{"compound": "ordered Sn₀.₆Ge₀.₄S₀.₄Se₁.₆", "space_group": "P3̄m1", "system": "Cl substituting for S, sublattice concentration 1/6", "method": "rVV10", "lattice constant a [Å]": 3.860, "c [Å]": 29.03, "avg. dopant–NN distance (3 neighbors) [Å]": 2.853, "relative change in volume per atom [%]": 0.768}
{"compound": "thortveitite (O₇Sc₂Si₂)", "space_group": "C2/m", "system": "Gd substituting for Sc, sublattice concentration 1/8", "method": "GGA-PBEsol", "lattice constant a [Å]": 6.545, "b lattice parameter [Å]": 8.523, "c [Å]": 4.688, "avg. dopant–NN distance (6 neighbors) [Å]": 2.308, "relative change in volume per atom [%]": 1.418}
{"compound": "Al₂C₂Ti₃W", "space_group": "P3m1", "method": "r²SCAN", "lattice constant a [Å]": 3.030, "c [Å]": 13.65}
{"compound": "NaSe", "space_group": "P6₃/mmc", "method": "HSE", "lattice constant a [Å]": 4.685, "c [Å]": 10.80, "density [g/cc]": 3.299, "average nearest-neighbor distance ⟨dNN⟩ [Å]": 2.726, "separation of the closest pair of atoms [Å]": 2.426, "measured": "a = 4.685, c = 10.53 Å (X-ray rotation and powder photographs), density = 3.35 g/cm³ (Li2O2 type)"}
{"compound": "InMgNi₂", "space_group": "P4/mmm", "system": "Cu substituting for Mg, sublattice concentration 1/8", "method": "r²SCAN", "lattice constant a [Å]": 4.183, "c [Å]": 3.244, "avg. dopant–NN distance (8 neighbors) [Å]": 2.568, "relative change in volume per atom [%]": -1.236}
{"compound": "Nb2IrPd", "system": "(110) film, about 8 Å thick", "method": "GGA-PBEsol", "lattice constant a [Å]": 3.968, "b lattice parameter [Å]": 7.961, "average nearest-neighbor distance ⟨dNN⟩ [Å]": 2.678, "geometric thickness (center to center of the outermost atoms) [Å]": 5.949}
{"compound": "In₃Sn₄", "space_group": "I4/mmm", "method": "GGA-PBEsol", "lattice constant a [Å]": 3.532, "c [Å]": 29.28}
{"compound": "Ga2SiS", "space_group": "I-42d", "method": "r²SCAN", "lattice constant a [Å]": 5.536, "c [Å]": 11.24}
{"compound": "O₄Y₂Zn", "space_group": "C2/m", "system": "Ga substituting for Zn, sublattice concentration 1/4", "method": "HSE", "lattice constant a [Å]": 13.24, "b lattice parameter [Å]": 3.609, "c [Å]": 9.592, "avg. dopant–NN distance (2 neighbors) [Å]": 1.812, "relative change in volume per atom [%]": 0.649}
{"compound": "BiSn₄Te₅", "space_group": "I4/m", "method": "r²SCAN", "lattice constant a [Å]": 10.09, "c [Å]": 6.401}
{"compound": "Hf₂S₅TaTe", "space_group": "P3m1", "system": "Ga substituting for Hf (6-fold site), sublattice concentration 1/8", "method": "r2SCAN+D3(BJ)", "lattice constant a [Å]": 3.575, "c [Å]": 17.96, "avg. dopant–NN distance (6 neighbors) [Å]": 2.478, "relative change in volume per atom [%]": -1.624}
{"compound": "Mg2Ir5GaB2", "space_group": "P4/mbm", "system": "Al substituting for Ga, 1 in 4", "method": "r²SCAN", "lattice constant a [Å]": 9.399, "c [Å]": 2.923, "avg. dopant–NN distance (8 neighbors) [Å]": 2.578, "relative change in volume per atom [%]": -0.102}